First-principles data

According to GGA-PBEsol, theta-TaN (P-6m2) has a compression modulus of 365 GPa. In experiments on it, the bulk modulus is 351 GPa (powder, in situ high-pressure X-ray diffraction).
According to r²SCAN, Fe2BiSbO8 (Immm) has a cell volume per atom of 11.6 Å³ per atom.
At the SevenNet-0 (machine-learned potential) level, tetragonal NaBaNb$_2$O$_6$ (P4/mmm) shows a cell volume per atom of 13.6 Å³ per atom.
At the r²SCAN level, tetragonal RbCdCl$_2$Br (P4/mmm) shows a cell volume per atom of 30.0 Å³ per atom.
According to HSE, rhombohedral LiF$_3$ (R-3m) has a calculated direct band gap of 4.969 eV.
According to GGA-PBEsol, rhombohedral ordered ZnS$_{0.8}$Se$_{0.2}$ (R3m) has a CBM effective mass of 0.15 m_e.
According to GGA-PBEsol, trigonal WAlC$_2$ (P3m1) has a cell volume per atom of 12.5 Å³ per atom.
At the GGA-PBEsol level, orthorhombic NiTe$_2$ (Pnnm) (remark: without LO-TO splitting) shows a highest phonon wavenumber at q = 0 (without LO–TO splitting) of 205 1/cm.
At the rigid-ion Morse (force field) level, trigonal BaSr$_2$ZnSi$_2$O$_8$ (P-3m1) shows a cell volume per atom of 13.5 Å³ per atom.
According to r²SCAN, monoclinic Zn$_3$Sn$_3$Sb$_4$P$_2$ (Cm) has a density ρ of 5.386 g/cm³, an average nearest-neighbour interatomic distance of 2.531 Å, a lattice constant a of 7.452 Å, a length of lattice vector b of 12.93 Å, a lattice constant c of 7.477 Å and an angle β between the conventional lattice vectors a and c of 109.5 degrees.
At the GGA-PBEsol level, monoclinic ordered TaGe$_{0.5}$Si$_{1.5}$ (Cm) shows a cell volume per atom of 14.8 Å³ per atom.
At the r²SCAN level, rhombohedral PbGe$_4$S$_2$Se$_3$ (R3m) shows a CBM effective mass of 0.27 m_e.
According to PET-OMAD-S (machine-learned potential), Rb4HgP2 (R-3m) has a formation enthalpy of -0.35 eV atom⁻¹.
According to GGA-PBEsol, Ti2NiAg (P4/mmm) (remark: without LO-TO splitting) has a highest phonon wavenumber at q = 0 (without LO–TO splitting) of 231 1/cm.
According to r²SCAN, rhombohedral AuBiS$_2$ (R-3m) has a lattice constant a of 4.219 Å, a lattice constant c of 22.26 Å, a density ρ of 6.823 g/cm³, an average nearest-neighbour interatomic distance of 2.410 Å, a minimum first-shell distance around Bi of 2.830 Å and a maximum distance from Bi to its first-shell neighbors of 2.830 Å.
According to r²SCAN, cubic CuAlSn (F-43m) has a density ρ of 6.247 g/cm³, an average nearest-neighbour interatomic distance of 2.624 Å, a lattice constant a of 6.059 Å and a Cu-site bond length averaged over the 8 nearest neighbours of 2.624 Å.
According to MACE-MPA-0 (machine-learned potential), HfZr2Ru3 (P4/mmm) has a Hill-averaged shear modulus G$_H$ of 77.84 GPa, a Young's modulus (Voigt–Reuss–Hill average) of 205.9 GPa, a C$_{11}$ of 338.1 GPa, a C$_{12}$ of 119.8 GPa, a C$_{13}$ of 121.5 GPa and a C$_{33}$ of 338.1 GPa.
According to r²SCAN, cubic Ta$_2$CrFe (Fm-3m) (under biaxial strain of +3% in the (001) plane) has a lowest zone-center optical phonon frequency (negative if imaginary) of 150.8 1/cm.
According to r²SCAN+SOC, monoclinic Pd$_2$AuSn$_2$ (C2/m) has a density of states within about 0.4 eV of the Fermi energy of 0.299 states/eV per atom.
According to HISS, trigonal Mg$_3$Cd$_3$S$_4$Te$_2$ (P3m1) has a calculated VBM–CBM gap of 1.71 eV.
At the GGA-PBEsol level, Ba3B2Sn3O12 (P-62m) shows a lowest zone-center optical phonon frequency (negative if imaginary) of 55.00 1/cm, a mean electronic dielectric constant ε$_∞$ of 3.925, a direction-averaged n(0) of 1.981 and a birefringence Δn (n$_e$ − n$_o$) of -0.019.
According to HSE, La5YAu4Cd2 (I4mm) (on the lattice of La5YAu4Zn2) has a density of states within about 0.4 eV of the Fermi energy of 0.683 states/eV per atom.
According to GGA-PBEsol, Cd4ZnSeTe4 (I-4m2) (remark: doubtful) has a mean electronic dielectric constant ε$_∞$ of 9.027 and a direction-averaged n(0) of 3.005.
At the DD-RSH-CAM level, hexagonal LuCuO$_2$ (P6$_3$/mmc) shows a calculated direct band gap of 5.168 eV.
According to mBEEF, Sr2AsBr (R-3m) (ε_biax = +3.6% in the (0001) plane, all other strains zero) has a calculated direct band gap of 2.195 eV.
At the GGA-PBEsol level, monoclinic Sr$_4$HfPbO$_8$ (P2/m) (sheared by +6.75% between the [001] and [010] axes) shows a strain energy E$_s$ of 13.13 meV atom⁻¹ and a shear stress of 4.150 GPa.
At the r²SCAN level, RbClF (I4/mmm) (on the lattice of CsClF) shows a calculated direct band gap of 3.364 eV.
At the GFN1-xTB (tight binding) level, AlGaP2 (P-4m2) (3 + 3 superlattice) shows a cell volume per atom of 21.9 Å³ per atom.
According to mBEEF, tetragonal Be$_2$SnGeAs$_4$ (I-4) (under biaxial strain of +2% in the (001) plane) has a strain energy E$_s$ of 7.265 meV atom⁻¹ and a half-trace of the in-plane stress tensor (compression negative) of 2.727 GPa.
According to LC-ωPBE, La2Y2O4TeSe (Amm2) (-1% biaxial strain in the (001) plane) has a calculated VBM–CBM gap of 7.38 eV.
According to r²SCAN, rhombohedral Ti$_2$WAl$_3$ (R-3m) has an e-ph resistivity at 300 K (I ∥ ab) of 60.06 uOhm cm, a c-axis electron-phonon resistivity at 300 K of 23.05 uOhm cm, a total EPC strength λ of 0.477 and an electron mean free path λ (300 K) of 3.763 nm.
At the r²SCAN level, tetragonal Hg$_2$SnGeP$_4$ (I-4) shows a cell volume per atom of 23.9 Å³ per atom.